fluorite-type ScH2 (Fm-3m): calculated and measured properties

Bulk modulus
- calculated, PET-OMAD-S (machine-learned potential): 95.62 GPa
- calculated, DFT (LDA): 109.1 GPa
- calculated, DFT-PBEsol: 103 GPa
- calculated, DFT (r2SCAN): 101 GPa
- calculated, PET-OMat-S (machine-learned potential): 93.71 GPa
- calculated, DFT-PBE: 96 GPa
- lab: 114 GPa

Density
- calculated, DFT-PBEsol: 2.952 g/cm³
- calculated, DFT (r2SCAN): 2.89 g/cm³
- calculated, DFT-PBE: 2.86 g/cm³
- calculated, r²SCAN+rVV10: 2.91 g/cm³
- lab: 2.851 g/cm³ (X-ray)

Volume
- calculated, PW91: 9.05 Å³/atom
- calculated, SevenNet-l3i5 (machine-learned potential): 9.091 Å³/atom
- calculated, DFT-PBE: 9.039 Å³/atom
- calculated, DFT-PBEsol: 8.806 Å³/atom
- calculated, MS2: 9.006 Å³/atom
- calculated, SevenNet-0 (machine-learned potential): 9.076 Å³/atom
- calculated, r²SCAN+rVV10: 8.95 Å³/atom
- calculated, WC: 8.776 Å³/atom
- calculated, DFT (LDA): 8.534 Å³/atom
- calculated, MACE-MPA-0 (machine-learned potential): 9.013 Å³/atom
- calculated, DFT (r2SCAN): 9 Å³/atom
- calculated, rev-vdW-DF2: 8.957 Å³/atom
- calculated, PET-OMAD-S (machine-learned potential): 8.787 Å³/atom
- calculated, PET-OMat-S (machine-learned potential): 9.112 Å³/atom
- lab: 9.12 Å³/atom (diffraction)

Formation energy
- calculated, rev-vdW-DF2: -0.728 eV/atom
- calculated, DFT (r2SCAN): -0.749 eV/atom
- calculated, DFT-PBE: -0.674 eV/atom
- calculated, r²SCAN+rVV10: -0.775 eV/atom
- calculated, MACE-MPA-0 (machine-learned potential): -0.744 eV/atom
- calculated, the RPA on formation and cohesion (on PBE's orbitals): -0.68 eV/atom
- calculated, PET-OMat-S (machine-learned potential): -0.686 eV/atom
- calculated, DFT (LDA): -0.878 eV/atom
- calculated, PET-OMAD-S (machine-learned potential): -0.766 eV/atom
- calculated, DFT-PBEsol: -0.759 eV/atom
- lab: -200.4 kJ/mol, or -0.6923 eV/atom (formation enthalpy, CaF2 type, 298 K)
- lab: -208 kJ/mol, or -0.719 eV/atom (formation enthalpy)
- lab: -201 kJ/mol, or -0.693 eV per atom (formation enthalpy)

Lattice constant a
- calculated, DFT-PBEsol: 4.728 Å
- calculated, DFT-PBE: 4.778 Å
- calculated, DFT (r2SCAN): 4.771 Å
- lab: 4.785 Å (cubic)
- lab: 4.783 Å (fluorite type)
- lab: 4.784 Å (fluorite, 298 K)
- lab: 4.783 Å (cubic)